{"formula": "sodium silicide (NaSi)", "sg": "C2/c, monoclinic", "xc": "HSE06", "theoretical direct band gap [eV]": 1.74}
{"formula": "KGaSb4 (potassium gallium antimonide)", "sg": "Pnma, orthorhombic", "xc": "HSE06", "theoretical direct band gap [eV]": 0.82, "crystal density [g cm⁻³]": 4.93, "decomposition energy (negative if stable) [meV atom⁻¹]": -39}
{"formula": "GeSiTe3", "sg": "R-3, rhombohedral", "xc": "HSE06", "theoretical direct band gap [eV]": 2.35, "crystal density [g cm⁻³]": 4.27, "decomposition energy (negative if stable) [meV atom⁻¹]": 18}
{"formula": "TlLaSe2 (thallium lanthanum selenide)", "sg": "R-3m, rhombohedral", "xc": "HSE06", "theoretical direct band gap [eV]": 2.68}
{"formula": "Nd2MgTiO6", "sg": "P21/c", "xc": "HSE06", "remark": "4f levels left out", "theoretical direct band gap [eV]": 5.12, "theoretical E_g (with SOC) [eV]": 5.01}
{"formula": "matlockite-type BaBrF", "sg": "P4/nmm", "xc": "HSE06", "theoretical direct band gap [eV]": 6.09, "experiment": "optical gap 7.6 eV (excitation spectrum threshold)"}
{"formula": "Cu2MoO5", "sg": "C2/m", "xc": "HSE06", "theoretical direct band gap [eV]": 3.26, "theoretical E_g (with SOC) [eV]": 3.18, "crystal density [g cm⁻³]": 4.57, "decomposition energy (negative if stable) [meV atom⁻¹]": 24}
{"formula": "BaMn2As2", "sg": "P-3m1", "xc": "HSE06", "theoretical direct band gap [eV]": 1.72, "theoretical E_g (with SOC) [eV]": 0.77, "experiment": "BaMn2As2 (I4/mmm): band gap 0.86 eV (single crystal, infrared transmission)"}
{"formula": "Ga4Te3 (gallium telluride)", "sg": "Pnnm, orthorhombic", "xc": "HSE06", "theoretical direct band gap [eV]": 0.60}
{"formula": "Ag2CdGeTe3Se", "sg": "Cm", "xc": "HSE06", "theoretical direct band gap [eV]": 0.61, "theoretical E_g (with SOC) [eV]": 0.44}
{"formula": "ordered MgSnAs0.5P1.5", "sg": "C2, monoclinic", "xc": "r2SCAN", "theoretical direct band gap [eV]": 1.55}
{"formula": "CuIn5S8", "sg": "F-43m", "xc": "HSE06", "theoretical direct band gap [eV]": 1.25, "experiment": "CuIn5S8 (alloy, Fd-3m): smallest direct gap 1.62 eV (300 K, photoresponse edge of a surface barrier)"}